Computed values

| compound | space group | system | method | remark | result | experiment |
|---|---|---|---|---|---|---|
| Tl3Ta3O10 | I41/amd | - | r2SCAN | - | shear modulus of elasticity 86 GPa; E 217 GPa | - |
| Ag13Zn2 | P-1 | (1-30) surface | r2SCAN | - | workfunction 4.34 eV | - |
| Ca2Cu6Pt7AuO24 | P-1, No. 2 | - | r2SCAN | the magnetic order is undecided | maximum local magnetic moment 0.62 μ_B; saturation magnetization 0.14 T; spin polarization ratio at the Fermi energy (absolute value) 30 %; energetic preference for ferromagnetism over the lowest-lying alternative ordering 0.0 meV per magnetic atom | - |
| Ti3SnO | Pm-3m | (310) surface | r2SCAN+rVV10 | - | workfunction 3.66 eV | - |
| Na3LiW2Mo4Se8 | P-1, No. 2 | - | r2SCAN | - | incompressibility 46 GPa | - |
| MnFe3N4 | P4mm, No. 99 | - | r2SCAN | - | atomic volume 9.2 Å³/atom | - |
| (011) Ni(NO3)2 surface | C2/c, No. 15 | - | r2SCAN+U+rVV10 | - | surface energy 0.21 J m-2 | - |
| Na2ZrO3 | C2/m, No. 12 | - | HSE06 | - | calculated smallest direct gap 6.13 eV; calculated band gap in the presence of spin-orbit coupling 6.10 eV | - |
| Ta8SeS | C2/m, No. 12 | - | r2SCAN | - | density ρ 13.85 g cm⁻³; energy above the lowest-energy combination of other phases 29 meV/atom; cohesive energy (E_coh) 7.27 eV per atom; electronic DOS g(EF) 0.69 per eV per atom | - |
| Ca7Cd4Sb4Te5 | P-3m1, No. 164 | - | r2SCAN+rVV10 | - | atomic volume 30.4 Å³/atom | - |
| LaBO3 | P2_1/m, No. 11 | - | HSE06 | - | calculated bandgap energy 5.33 eV | - |
| RbPb26Se26F | Cm, No. 8 | - | HSEsol | - | calculated bandgap energy 0.74 eV | - |
| MgTe2 | Pnnm, No. 58 | - | HSEsol | - | atomic volume 29.4 Å³/atom | MgTe2 (Pa-3): volume 28.89 Å³/atom (diffraction) |
| K2TlIn3O6 | C2/m | - | r2SCAN | - | atomic volume 14.9 Å³/atom | - |
| (110) TaNbCu2Al2 surface | Amm2, No. 38 | - | r2SCAN | - | surface energy 2.28 J m-2 | - |
| (0001) Ni9Pt7 surface | R-3m, No. 166 | - | r2SCAN | on the Ni3Pt side of (0001), with the saddle 0.18 eV below the gas | activation barrier Ea for dissociative adsorption of H2O(g) calculated with the r2SCAN functional 0.00 eV | - |
| (01-12) Ba2NdSbO6 surface | R-3, No. 148 | - | G0W0 from r2SCAN, with the vacuum from r2SCAN | 4f levels left out | E_vac − E_VBM (G0W0, lowest-energy surface) 6.07 eV; electron affinity from one-shot GW -0.27 eV | - |
| TaB | I4_1/amd, No. 141 | slab: large | r2SCAN | +1.16 eV on another face | E_ads(H) − E_ads(N) (r2SCAN) 1.57 eV | - |
| CsTlTi2O5 | P2_1/c, No. 14 | Al substituting for Ti | r2SCAN, against HSE06's band edges | - | defect donor level below the conduction band edge 3.20 eV; acceptor energy level EA measured from the top of the valence band 1.44 eV; min(ET − EV, EC − ET) for the deepest defect level 1.44 eV | - |
| Sr4GeTe2 | I-42d, No. 122 | - | r2SCAN+rVV10 | - | calculated bandgap energy 1.28 eV | - |
| Cs3TaO3(O2) | Cm, No. 8 | - | HSE06 | - | calculated bandgap energy 5.25 eV | - |
| Y4Hf5N10 | R-3m | - | PBEsol | - | atomic volume 13.3 Å³/atom | - |
| RhGeTe | Pbca, No. 61 | - | HSE06 | - | calculated bandgap energy 0.66 eV | - |
| BeCo2Al6O12 | P-3m1, No. 164 | - | r2SCAN+U | - | density ρ 4.17 g cm⁻³; energy above the lowest-energy combination of other phases 17 meV/atom | - |
| Na2Si25C24H15I | P1, No. 1 | - | r2SCAN | - | atomic volume 12.3 Å³/atom | - |
| AgZn2GaO4 | I-42m, No. 121 | - | r2SCAN | - | total magnetic moment per atom 0.00 μB per atom | - |
| (114) Pt2MnAl surface | I4/mmm, No. 139 | - | r2SCAN | - | surface energy 1.76 J m-2 | - |
| SiTe2 | P4_2/nmc, No. 137 | - | HSE06+D3 | - | calculated bandgap energy 0.74 eV | - |
| BaAgZnAlTe4 | I-4, No. 82 | - | r2SCAN+rVV10 | - | energy above the lowest-energy combination of other phases 84 meV/atom | - |
| MgSbF5 | P4/n, No. 85 | - | r2SCAN | - | ΔEf -2.94 eV per atom | - |
| (100) CoAlO3 surface | Pna2_1, No. 33 | without spin polarization | r2SCAN | may be polar | surface energy 2.72 J m-2 | - |
| (010) LaTaO4 surface | C2/c, No. 15 | against: SiC | r2SCAN | - | E_vac − E_VBM (semilocal DFT) 7.15 eV; electron affinity Eea calculated with a semilocal XC functional 2.52 eV | - |